DFT results

[DFT (r2SCAN)] Ca5B3O9F [Cm], at 4 gigapascals: volume = 12 Å³/atom; vs experimental value: Ca5B3O9F (Cm) at ambient pressure: volume = 12.59 Å³/atom (diffraction)
[optB88-vdW] PtS2Cl6 [P-1], at 8 gigapascals (remark: without LO-TO splitting): highest zone-center phonon frequency = 467 cm-1
[DFT (r2SCAN)] LaAl2B2 [P-3m1]: density of states within about 0.2 eV of the Fermi level = 0.467 states/eV per atom, Drude plasma energy (mean over directions) = 4.562 eV, Drude plasma energy (in the basal plane) = 4.523 eV, Drude plasma energy (along c) = 4.638 eV, resistivity times mean free path, ρλ (mean over directions) = 13.41 10⁻¹⁶ Ω m², resistivity times mean free path, ρλ (in the basal plane) = 13.46 10⁻¹⁶ Ω m²
[PET-OMat-S+D3(BJ) (machine-learned potential)] cubic Ca2Sn [Fm-3m], -2% uniaxial strain along [001]: volume = 34 Å³/atom
[PET-MAD-S 1.6 (machine-learned potential)] ZrW2N3 [R32]: volume = 11 Å³/atom
[DFT (PBEsol)] ZrRhPdAu [Pmmm], -1.6% uniaxial strain parallel to [010]: lowest optical phonon at the zone centre (negative if imaginary) = 118.8 cm⁻¹
[DFT (r2SCAN)] CdSc3O [Pm-3m]: volume = 17 Å³/atom
[hybrid DFT (HSE06)] CdMgSeTe [I212121]: calculated band gap = 2.1 eV
[G0W0+BSE] zinc-blende MgSe [F-43m], +2.25% (111) biaxial strain: refractive index at 589 nm with excitons = 2.233; vs experimental value: unstrained MgSe (phase not stated): refractive index = 2.42 (at 589 nm)
[DFT (PBEsol)] Zn4S3Te [R3m], -3% uniaxial strain parallel to [0001] (remark: without LO-TO splitting): highest zone-center phonon frequency = 344 cm-1
[vdW-DF2] Rb4Ta3NbO12 [Im-3m]: calculated smallest direct gap = 1.871 eV
[DFT (r2SCAN)] Fr2KScI6 [Fm-3m], on the lattice of Fr2KYI6: mean electronic relative permittivity = 3.198, long-wavelength refractive index (mean over directions) = 1.788, birefringence (extraordinary less ordinary index) = 0.000
[DFT (r2SCAN)] low-cristobalite AlPO4 [C2221]: energy relative to the Cmcm structure = -51.65 meV/atom
[r2SCAN+D3(BJ)-ATM] Rb2PdF3Cl [Amm2]: lowest optical phonon at the zone centre (negative if imaginary) = 70.23 cm⁻¹, mean electronic relative permittivity = 2.470, long-wavelength refractive index (mean over directions) = 1.572
[DFT (PBEsol)] HfVCSi [Pmn21]: volume = 13 Å³/atom
[DFT (r2SCAN)] Fe2In3 [P-3m1]: density = 7.879 g/cm³, mean distance to the nearest neighbour = 2.601 Å, lattice constant a = 4.536 Å, lattice constant c = 5.395 Å, mean distance from the In site to its first shell of neighbours = 2.947 Å
[DFT (PBEsol)] HfRuRhGa [F-43m] (remark: without LO-TO splitting): highest zone-center phonon frequency = 215 cm-1
[HSE12s] SiH3Cl [Pmn21]: calculated band gap = 6.7 eV
[PET-OMAD-S (machine-learned potential)] CuAu-ordered CuAlSe2: formation energy = -0.6 eV/atom
[hybrid DFT (HSE06)] ScTiO [P4/nmm]: formation energy = -2.0 eV/atom
[rev-vdW-DF2] YCoC [P42/mmc]: density of states within about 0.4 eV of the Fermi level = 0.719 states/eV per atom, spin polarisation near the Fermi level = -19.98 %, largest spin moment on one atom = 0.317 μB
[WC] RhPb2 [Fm-3m]: density of states within about 0.2 eV of the Fermi level = 0.506 states/eV per atom, mean Fermi velocity = 7.368 10⁵ m/s
[hybrid DFT (HSE06)] C40 TaGe2 (remark: without LO-TO splitting): highest zone-center phonon frequency = 257 cm-1
[hybrid DFT (HSE06)] Sr2AgO2Br [R-3m]: calculated smallest direct gap = 4.404 eV